Simulation summary

Crystal  Space group  System  observed  Theory  Remark  Result
L12 PdCu3  #221  -  volume 12.56 Å³/atom (diffraction)  r²SCAN+rVV10  -  volume per atom 12.2 Å^3/atom
CaGe  #63  -  -  r²SCAN+rVV10  -  ρ_calc 3.85 g/cc; energy relative to competing phases -49 meV/atom; cohesive energy (E_coh) 3.91 eV atom⁻¹; N(EF) 0.35 per eV per atom
TiV2Mo3B4  Amm2  -  -  r²SCAN  -  enthalpy of formation -0.71 eV atom⁻¹
magnesium bismuthate (Bi2MgO6)  #136  -  -  r²SCAN+rVV10  -  ρ_calc 7.88 g/cc; cohesive energy (E_coh) 4.12 eV atom⁻¹
MgB9N  #166  -  -  an optimally tuned hybrid (PBE-based)  -  computed Eg^dir − Eg (optimally tuned hybrid) 0.06 eV; optimally tuned αSR 22.9 %; spread Ω of the Wannier function used in the optimal tuning 2.94 Å²
lead zirconate (PbZrO3)  #38  -  -  r²SCAN+rVV10  with spin-orbit coupling  energy relative to competing phases 52 meV/atom
CuFeO3  #148  -  -  r²SCAN+U+rVV10  -  enthalpy of formation -1.11 eV atom⁻¹
HfCrB4  #65  -  -  r²SCAN  -  volume per atom 8.9 Å^3/atom
CaLaCo4As4  #123  -  -  r²SCAN  -  bulk modulus K 95 GPa
Ag2GaAlS4  I-4  (101) surface  -  r²SCAN  -  surface energy per unit area 0.47 J/m^2
Cu3Ni4GeV16O48  #5  -  -  r²SCAN  the magnetic order is undecided  magnetic moment per atom 0.10 Bohr magnetons per atom
EuH  #225  -  -  r²SCAN  -  largest atomic magnetic moment 6.85 Bohr magnetons; spontaneous magnetization 2.58 T; abs(P(EF)) 58 %; ferromagnetic stabilization energy relative to the lowest competing magnetic order 44 meV per magnetic atom
SbTe5  #10  -  -  r²SCAN+rVV10  -  volume per atom 31.7 Å^3/atom
NiAl2  #139  (116) surface plane, non-spin-polarized  -  r²SCAN  -  surface energy per unit area 1.79 J/m^2
Ca2GaSbO6  #148  (11-20) surface plane  -  r²SCAN  -  ionization potential 6.38 eV
Bi2Si2O7  P21/c  (101) surface  -  r²SCAN  perhaps lowered by a distortion  surface energy per unit area 0.74 J/m^2
K2P2S6  #71  -  -  HSE  -  computed band-gap energy 2.63 eV
MgPd5Sb  #123  -  -  r²SCAN  -  ρ_calc 9.55 g/cc; energy relative to competing phases -6 meV/atom; cohesive energy (E_coh) 4.04 eV atom⁻¹; N(EF) 0.25 per eV per atom
Ti2Nb2C3  #12  (001) surface plane  -  r²SCAN  -  surface energy per unit area 2.57 J/m^2
Ho2TaPt9  #123  (113) surface plane  -  r²SCAN  -  r2SCAN molecular adsorption energy of H2S -0.83 eV
CsAsBr4  #2  -  -  r²SCAN+rVV10  -  volume per atom 33.2 Å^3/atom
MnCrO3(SeO3)  #4  -  -  r²SCAN+U+rVV10  -  bulk modulus K 45 GPa
FeGa4  Im-3m  transition: Curie  -  r²SCAN  -  ΔE (magnetically ordered → spin-disordered) 209 meV per spin; local magnetic moment size in the magnetically disordered state relative to the ordered state 87 %; pressure difference Δp (magnetically disordered minus ordered) -0.6 GPa
K2AgP  #63  -  -  r²SCAN  -  shallow-donor binding energy in the hydrogenic effective-mass approximation 74.7 meV; hydrogenic donor radius 9.4 Å; static dielectric constant for point-charge screening 10.4
Zr3CTe  Cmcm  face: (0 1 0), rich: Te  -  r²SCAN+rVV10  -  (010) surface energy γ for the lowest-energy termination at the tellurium-rich limit 0.51 J/m^2; Φ of the (010) surface (lowest-energy termination, Te-rich limit) 4.36 eV
lead iodide (PbI2)  #164  -  formation enthalpy -41.85 kcal/mol (CdI2 type, 298 K)  HSE06+D3  -  enthalpy of formation -0.67 eV atom⁻¹
pyrite-type rhodium ditelluride  -  (110) surface plane  -  r²SCAN+rVV10  -  surface energy per unit area 0.78 J/m^2
FeGa8(BF3)(BF4)7  P1  (10-1) surface  -  r²SCAN  perhaps lowered by a distortion  surface energy per unit area 0.17 J/m^2
ZrNbC2  #166  -  -  GGA-PBEsol  -  volume per atom 11.8 Å^3/atom
CaSe3  #113  -  -  r²SCAN  -  ρ_calc 4.76 g/cc; energy relative to competing phases 159 meV/atom; cohesive energy (E_coh) 3.42 eV atom⁻¹
rocksalt niobium carbide  #225  non-spin-polarized  NbC (Fm-3m): volume 11.16 Å³/atom (diffraction)  r²SCAN  -  volume per atom 11.2 Å^3/atom
La3TlO  #221  -  -  r²SCAN+rVV10  -  magnetic moment per atom 0.00 Bohr magnetons per atom